Calculations on Al2NP in P3m1 with PBE yield a Voigt–Reuss–Hill shear modulus of 55.39 GPa, an E_Hill of 142.5 GPa, a c11 of 176.7 GPa, a c12 of 77.63 GPa, a c13 of 63.67 GPa and a c33 of 241.5 GPa.

With PBE, we obtain for monoclinic Co2Pd in C2/m, No. 12 an atomic volume of 12.6 Å3/atom.

With WC, we obtain for hexagonal Mn3LaSi2 in P6/mmm, No. 191 (without spin polarization) a DOS near E_F (about ±0.4 eV) of 1.568 states/eV per atom.

Calculations on monoclinic TiSiC2 in Pm, No. 6 (Pm-ordered, unlike-pair fraction 67%) with PBE (remark: doubtful: it includes the strain energy of another functional's geometry) yield an E − E(R3m ordering) of 47.91 meV atom⁻¹.

With PBE+D3(BJ), we obtain for ε-InSe in P-6m2, No. 187 a calculated band gap of 0.28 eV. Measurements on it find a band gap of 1.31 eV (4 K, near-band-edge photoluminescence peak).

With WC, we obtain for tetragonal Al4AuMn in I422, No. 97 (+1.5% axial strain in the [001] direction) a net magnetic moment μ of 0.34 μB per atom.

Calculations on Mg2SiGeO6 in R3 with MACE-MPA-0 (machine-learned potential) yield a Voigt–Reuss–Hill shear modulus of 104.0 GPa, an E_Hill of 261.4 GPa, a c11 of 321.3 GPa, a c12 of 129.3 GPa, a c13 of 88.71 GPa and a c33 of 359.7 GPa.

With rev-vdW-DF2, we obtain for Sn3PbGe4Si4 in Cm (-1% uniaxial strain along [010]) a DOS near E_F (about ±0.4 eV) of 0.067 states/eV per atom.

With LDA, we obtain for hexagonal CoRu3 in P-6m2, No. 187 (-1% biaxial strain parallel to (0001)) a DOS near E_F (about ±0.2 eV) of 1.192 states/eV per atom and a ⟨v_F⟩ of 3.690 10⁵ m/s.

Calculations on orthorhombic BiSn2GaY2 in Amm2, No. 38 with PBE yield an atomic volume of 26.8 Å3/atom.

With LAK, we obtain for trigonal W3Se4Te2 in P3m1, No. 156 a DOS near E_F (about ±0.2 eV) of 0.314 states/eV per atom.

Calculations on rhombohedral GeSi6 in R3m, No. 160 (strained +1.5% in shear between [11-20] and [1-100]) with PBE yield a strain energy of 0.944 meV atom⁻¹ and a τ of 0.965 GPa.

Calculations on Li2CdSiS4 in I-4 with PBE yield an atomic volume of 21.3 Å3/atom.

Calculations on cubic In2AgLi in F-43m, No. 216 with LDA yield a DOS near E_F (about ±0.2 eV) of 0.273 states/eV per atom and a ⟨v_F⟩ of 11.01 10⁵ m/s.

With PET-OMat-S (machine-learned potential), we obtain for monoclinic CoGe an atomic volume of 13.4 Å3/atom.

Calculations on a sheet of BiNbSe4 (-1.5% uniaxial strain in its plane, at right angles to a shortest lattice vector) with SevenNet-l3i5 (machine-learned potential) yield a strain energy of 1.140 meV atom⁻¹ and a 2D uniaxial stress σ (positive in tension) of -0.537 N/m.